{"compound": "CdZn4Te5", "space_group": "Imm2", "method": "Stillinger-Weber (force field)", "volume [Å³ per atom]": 29.4}
{"compound": "hexagonal V2W3C5", "space_group": "#187", "method": "HSE06", "volume [Å³ per atom]": 9.8}
{"compound": "orthorhombic TiGeO4", "space_group": "#31", "method": "PBEsol", "volume [Å³ per atom]": 9.9}
{"compound": "LiO", "space_group": "P-62m", "system": "at 6 GPa", "method": "r2SCAN", "volume [Å³ per atom]": 7.5, "experiment": "LiO (P63/mmc) at ambient pressure: volume 8.37 Å³/atom (diffraction)"}